According to DFT-r2SCAN, ZnGeAsP (space group Cc) has an E_form of -0.26 eV per atom.
According to DFT-r2SCAN, Sc5Pt3 (space group P6_3/mcm, #193) has a cell volume per atom of 19.4 A^3/atom.
At the r²SCAN+U, with HSE06's ε∞ level, CaHoV2O6 (space group P2_1, #4) shows a maximum zone-center phonon frequency with LO-TO splitting of 755 1/cm and a greatest of the three principal refractive indices of 2.40.
According to DFT-r2SCAN, TlBa5I4 (space group I4/m, #87) has a magnetic moment per atom of 0.00 μB per atom.
According to DFT-r2SCAN, FePt4 (space group I4/m, #87) has a largest atomic magnetic moment of 3.46 Bohr magnetons, a saturation magnetization of 0.75 T, a spin polarization ratio at the Fermi energy (absolute value) of 58 % and an energy advantage of parallel spin alignment over the best alternative arrangement of 73 meV per magnetic atom.
At the HSEsol level, CuGaTeS (space group I2_12_12_1, #24) shows a cell volume per atom of 22.2 A^3/atom.
As measured, Al2O3 (phase not stated) has an electronic permittivity of 3.1 (from n squared). According to DFT-r2SCAN, kappa-Al2O3 has a r2SCAN electronic dielectric constant of 3.03.
At the DFT-r2SCAN level, Heusler Co2VGa shows a shear elastic modulus of 108 GPa and a Young's modulus (Y) of 276 GPa.
According to r²SCAN+rVV10, La3Bi2Te (space group C2/c, #15) (no spin) has a calculated Eg of 0.00 eV.
According to DFT-HSE06, Hg4SeS3 (space group P3221) has a calculated Eg of 2.00 eV.
At the DFT-r2SCAN level, Zr2CSb (space group P6_3/mmc, #194) shows a magnetic moment per atom of 0.00 μB per atom.
When Nb (Im-3m) is measured, the density is 8.57 g/cm³ (cubic, 298 K). According to DFT-r2SCAN, Nb (space group Im-3m) has a ρ of 8.58 g/cm3, a formation energy with respect to competing phases of -1 meV/atom and a density of states at the Fermi level of 1.42 per eV per atom.
According to r²SCAN+rVV10, the (021) surface of Sb3Te (space group Cmcm) has an electron work function of 4.52 eV.
According to DFT-r2SCAN, Sr2YCu3O7 (space group Pmmm, #47) has a shear elastic modulus of 62 GPa and a Young's modulus (Y) of 161 GPa.
According to DFT-r2SCAN, SrPd4As2 (space group P4_2/mnm, #136) has a 300 K resistivity of 8-nm-wide square nanowires from r2SCAN, corrected for spin-orbit interaction where applicable of 35.5 μΩ cm, a r2SCAN Drude scattering time τ of electrons at room temperature, including any SOC correction of 10.7 fs, a phonon-limited resistivity at 77 K from the Ziman formula (r2SCAN, including any spin-orbit correction) of 7.07 μΩ cm, a plasma frequency ωp (r²SCAN, with any spin-orbit correction) of 3.50 eV, a phonon-limited TCR at room temperature (r2SCAN, including any SOC correction) of 0.350 % per K and a maximum-to-minimum directional resistivity ratio of 2.06.
At the DFT-r2SCAN level, MgTiFeRu2Rh3B2 (space group P2/m, #10) shows a cell volume per atom of 12.6 A^3/atom.
According to anisotropic Eliashberg theory in r²SCAN, La3ZnO (space group Imma, #74) has an anisotropic Migdal–Eliashberg critical temperature Tc (r²SCAN, SOC-corrected where applicable) of 2.8 K.
According to DFT-r2SCAN, Ho2SCl2 (space group R-3m) has a phonon-limited electrical resistivity at room temperature in the lowest-resistivity direction of 61.09 μΩ cm.
At the DFT-HSE06 level, Mg5Al2Te8 (space group I-4m2, #119) shows a cell volume per atom of 33.2 A^3/atom.
At the r²SCAN+rVV10 level, Lu3InS6 (0 2 1) (space group Cmc2_1, #36) shows a surface energy γ of 0.82 J/m2.
According to r²SCAN, for the best-conducting or the mean polarisation, B1 LaTe (remark: above a zero of ε1 at 2.20 eV that is too damped to count) has an energy of the first plasmon for the polarisation of highest conductivity or averaged over polarisations of 10.17 eV.
At the DFT-PBEsol level, CaPt4Si2 (space group P4_2/mnm, #136) shows an electron-phonon resistivity ρe-ph at room temperature in the lowest-resistivity direction (SOC included) of 21.08 μΩ cm, a ratio of the largest to the smallest principal resistivity with spin-orbit coupling (SOC) of 3.76, a ρph(77 K) from Ziman's formula (SOC included) of 7.47 μΩ cm, a temperature coefficient of resistivity (TCR) due to electron-phonon scattering at room temperature, including spin-orbit interaction of 0.361 % per K, a Drude scattering time τ at room temperature (with SOC) of 10.5 fs and a plasma frequency (PBEsol+SOC) of 3.37 eV.
At the DFT-r2SCAN level, Ba6PtAg (space group C2, #5) shows a ρ of 4.36 g/cm3, a formation energy with respect to competing phases of 8 meV/atom, a cohesive energy (E_coh) of 2.94 eV per atom and a density of states at the Fermi level of 0.72 per eV per atom.
According to DFT-r2SCAN, AuCrS2 (space group R-3m, #166) has an E_form of -0.76 eV per atom.
At the r²SCAN+rVV10 level, Sc3CrC4 (space group Immm, #71) shows a cell volume per atom of 11.5 A^3/atom.
According to DFT-r2SCAN, quaternary Heusler TiFeCoAl has a cell volume per atom of 11.9 A^3/atom.
At the DFT-r2SCAN level, MnP-type ZrTe (2 1 1) shows a surface energy γ of 0.91 J/m2.
According to r²SCAN, quasi-harmonic to first order, CaAs2O6 (space group P-31m, #162) has a mean linear thermal expansion coefficient at room temperature from r2SCAN of 6.33 ×10⁻⁶ K⁻¹, an average linear thermal expansion coefficient from 300 to 1000 K calculated with r2SCAN of 7.9 ×10⁻⁶ K⁻¹, a Grüneisen γ (300 K, r²SCAN) of 0.90, an αV BT (300 K, r²SCAN) of 2.23 MPa/K, a r2SCAN lattice thermal expansion coefficient (1/a)(da/dT) at room temperature of 5.4 ×10⁻⁶ K⁻¹ and a coefficient of thermal expansion αb in the b direction at room temperature calculated with r2SCAN of 5.4 ×10⁻⁶ K⁻¹.
At the DFT-HSE06 level, Ba2Zr7O16 (space group R-3, #148) shows a calculated Eg (direct) of 5.69 eV, a ρ of 5.95 g/cm3 and a formation energy with respect to competing phases of 29 meV/atom.
According to DFT-r2SCAN, ordered W0.5Mo0.5Si2 (0 0 1) (space group P4/mmm, #123) has a surface energy γ of 2.58 J/m2.
Measurements on BaSnO3 (Pm-3m) find a smallest direct gap of 3.1 eV (cubic perovskite, single crystal, optical transmission) and a density of 7.24 g/cm³ (cubic, 298 K). At the r²SCANh level, cubic BaSnO3 (space group Pm-3m) shows a calculated Eg (direct) of 3.01 eV, a ρ of 7.23 g/cm3 and a formation energy with respect to competing phases of -38 meV/atom.
At the r²SCAN+D4 level, SiTe (space group R3m, #160) shows a ρ of 4.98 g/cm3 and a formation energy with respect to competing phases of 325 meV/atom.